Simulation summary

formula & space group & case & functional & result & observed \\
\hline
HfZr2O6 & P-3m1 & - & r2SCAN & calculated minimum direct band gap 4.158 eV & - \\
InAl2Sc3N6 & Pmm2 & - & vdW-DF2 & electron effective mass 0.46 m₀ & - \\
Mn4LiO8 & R-3m & +1% uniaxial strain along [0001] & PBEsol & calculated bandgap 0.0 eV & - \\
Cr2OTeBr2 & Pmm2 & - & rev-vdW-DF2 & a-axis length 3.246 Å; unit-cell edge length b 5.618 Å; unit-cell parameter c 7.905 Å; density 4.693 g/cm^3; average nearest-neighbor distance 2.319 Å & - \\
PbAg2GeTe4 & Ama2 & -2.4% biaxial strain in the (001) plane & optB88-vdW & electron effective mass 0.83 m₀ & - \\
SnCdTe2 & - & sheet & vdW-DF-cx & electron effective mass 0.31 m₀ & - \\
LiMg7 & P-6m2 & -1% biaxial strain in the (0001) plane & PBEsol & a-axis length 6.270 Å; unit-cell parameter c 5.078 Å; density 1.701 g/cm^3; average nearest-neighbor distance 3.110 Å; minimum first-shell distance around Li 3.106 Å; longest Li–X distance (X = first-shell neighbor) 3.135 Å & - \\
AgAuB4C4 & P2/m & - & PET-MAD-S 1.6 (machine-learned potential) & ΔHf 0.2 eV per atom & - \\
AlIn2As3 & I-4m2 & - & r2SCAN & a-axis length 4.213 Å; unit-cell parameter c 17.89 Å; density 5.036 g/cm^3; average nearest-neighbor distance 2.556 Å; minimum first-shell distance around Al 2.489 Å; longest Al–X distance (X = first-shell neighbor) 2.489 Å & - \\
ScGa2N3 & P3m1 & - & LDA & elastic tensor component C33 347.9 GPa; elastic tensor component C44 33.70 GPa; Poisson's ratio from the Hill-averaged bulk and shear moduli 0.343; isotropic aggregate VP 7.102 km/s; aggregate shear-wave velocity VS 3.472 km/s; θD from elastic constants 507.0 K & - \\
Ag3CuCl4 & P-43m & - & PET-OMat-S (machine-learned potential) & ΔHf -0.6 eV per atom & - \\
sinoite (disilicon dinitride oxide) & - & at 4 GPa & SCAN & mean atomic volume 11 Å³ per atom & Si2N2O (Cmc21) at ambient pressure: volume 11.81 Å³/atom (diffraction) \\